First-principles data

PBEsol predicts that cubic MoCaRa2O6 (Fm-3m, #225) has a volume per atom of 15 Å3/atom. r²SCAN gives orthorhombic VSr3N3 (Cmcm, #63) a magnetization M of 0.0 Bohr magnetons per atom. r²SCAN+rVV10 gives triclinic BiPbCsBr6 (P-1, #2) a volume per atom of 36 Å3/atom. r²SCAN predicts that Na8Cd3S7 (Imm2) has a computed minimum direct band gap of 2.33 eV. PBE predicts that tetragonal thallium monofluoride (P4/nmm, #129) has a computed E_gap of 3.3 eV. r²SCAN gives rhombohedral Pt2LaLi2As2 (R-3m, #166) a formation energy of -1.1 eV per atom. a learned potential, on a structure that the potential relaxed and DFT didn't gives MgCoGe2 (Cmcm) a MLIP-relaxed volume (no DFT relaxation) of 16.22 Å3/atom, a formation energy from a machine-learning potential on its own relaxed structure without DFT relaxation of -0.117 eV per atom and a ML-potential decomposition energy (negative if stable, structure relaxed by the potential and not by DFT) of 142 meV atom⁻¹. r²SCAN gives orthorhombic BiSnCs2As (Ima2, #46) a crystallographic density Dx of 4.84 g/cm3 and a cohesive energy per atom of 2.45 eV per atom. r²SCAN predicts that tetragonal Cu3Gd2Li15 (P4/mmm, #123) has a formation energy of 0.0 eV per atom. r²SCAN+D4 predicts that β-silver monoiodide (P63mc, #186) has a magnetization M of 0.0 Bohr magnetons per atom. r²SCAN+rVV10 predicts that trigonal HfCS (P-3m1, #164) has a volume per atom of 17 Å3/atom. r²SCAN gives tetragonal FeCe2Sb4 (P-4m2, #115) a formation energy of -0.8 eV per atom. r²SCAN+U predicts that cubic PdNiAc2O6 (Fm-3m, #225) has a volume per atom of 13 Å3/atom. DD-r²SCANH predicts that α-lithium aluminium oxide (R-3m, #166) has a difference between the lowest direct and fundamental band gaps (E_dir − Eg) in DD-r2SCANH of 0.09 eV. HSE06 predicts that SrHgOS (P63mc) has a volume per atom of 22 Å3/atom. r²SCAN predicts that tetragonal BiY2 (I4/mmm, #139) (non-spin-polarized) has a formation energy of -0.7 eV per atom. r²SCAN+U fit to orders, Monte Carlo predicts that MnTcO3 (Pnma) (transition: Néel) has a T_N from exchange constants fitted to spin-configuration energies of 336 K. r²SCAN predicts that Mg3H(BH4)5 (Cc) has a formation energy of -0.2 eV per atom. r²SCAN predicts that Na4(CO3)F2 (P1) has a formation energy of -2.3 eV per atom. AFQMC on cohesion (with the RPA's size correction) predicts that rocksalt lead monotelluride (Fm-3m, #225) has an atomisation energy per atom calculated with AFQMC of 3.26 eV per atom and a correlation fraction of the cohesive energy (E_coh^corr/E_coh) of 59 %. Experiment gives PbTe (Fm-3m) a cohesive energy of 465 kJ/mol (heats of formation). r²SCAN+U+rVV10 predicts that tetragonal Co2PO4F (I41/amd, #141) has a maximum local magnetic moment of 2.62 μB, a saturation magnetisation μ_0M_s of 0.00 T and a ferromagnetic stabilization energy relative to the lowest competing magnetic order of -13 meV per magnetic atom. r²SCAN gives MnNiGe (P-62m) a volume per atom of 13 Å3/atom. r²SCAN gives triclinic USrRa4O8 (P1, #1) a magnetization M of 0.0 Bohr magnetons per atom. HSE06+D3 gives triclinic As2Se2S (P1, #1) a volume per atom of 24 Å3/atom. r²SCAN predicts that monoclinic AlBiNa4O6 (C2, #5) has an electronic part of the relative permittivity at the r²SCAN level of 3.49. r²SCAN gives hexagonal V3Ta2B4P3 (P-6m2, #187) a magnetization M of 0.0 Bohr magnetons per atom. r²SCAN+U predicts that monoclinic FeK3F6 (P21/c, #14) (remark: the magnetic order is undecided) has a magnetization M of 0.5 Bohr magnetons per atom. r²SCAN predicts that tetragonal VNbLiF6 (P42nm, #102) has a formation energy of -3.0 eV per atom. HSE06 gives ZnSb2O6 (P-31m) a computed E_gap of 3.6 eV. In experiments on ZnSb2O6 (P42/mnm), the band gap is 3.31 eV (single crystal, 295 K, UV-vis absorption edge). r²SCAN predicts that cubic trisodium orthovanadate (P-43m, #215) has a magnetization M of 0.0 Bohr magnetons per atom. r²SCAN+rVV10 gives trigonal PtCs2Te (P-3m1, #164) a crystallographic density Dx of 5.95 g/cm3, a ΔE vs. competing phases of 283 meV atom⁻¹ and a cohesive energy per atom of 3.20 eV per atom. r²SCAN+rVV10 predicts that triclinic B4O5F2 (P1, #1) has a computed E_gap of 7.7 eV.